GaP with 10^17 beryllium dopant atoms per cubic centimetre, synthesized at 900 °C with the anion share set to 0 by HSE (33% exact exchange) defect calculations -> acceptor energy level 0.0392 eV
Ta3Ni4Sn4 in I-42m by r²SCAN -> net magnetic moment μ 0.0 μ_B/atom
KAs4O6Cl in P6/mmm by vdW-DF3-opt2 -> ρ_calc 3.69 g/cc, E_compound − E_competing phases -11 meV/atom
uranyl selenite in P21/m by r2SCAN+rVV10 -> cell volume per atom 15 Å3/atom; vs experiment: volume 15.22 Å³/atom (diffraction)
Si: the Si(001) surface with 3 N and 2 O added, structure fd2250 by our DFT code (PBEsol) -> relative energy (starting structure = 0) -4.64 eV
RbTlB2F8 in R-3m by r²SCAN -> clamped-ion permittivity ε∞ computed with the r2SCAN functional 2.03
Sr-Ce-Rh compound SrCe4Rh5 in Cmcm by GGA-PBE -> net magnetic moment μ 0.0 μ_B/atom
matlockite-type bismuth(III) oxyiodide(0 0 1) surface by r2SCAN+rVV10 -> valence band maximum below the vacuum level 6.6 eV
actinium iridium germanide (AcIrGe) in P4/nmm, (0 0 1) surface plane by r2SCAN+rVV10 -> E_surf 0.5 J/m^2
GaAs with 10^18.94 zinc dopant atoms per cubic centimetre, synthesized at 600 °C with the anion share set to 0.55 by HSE (33% exact exchange) with PBEsol spin-orbit shift -> acceptor energy level 0.0236 eV
Rb2SiF6 doped with tetravalent manganese and held at 3 GPa by our DFT code and PySCF (periodic CASCI) -> E(²E_g) 1.808 eV, Stokes shift of the quartet T2 excited state 0.415 eV, emitted photon energy 1.808 eV
boron fluoride oxide in Pca21 by mTASK -> calculated difference between the minimum direct gap and the fundamental gap in mTASK 0.00 eV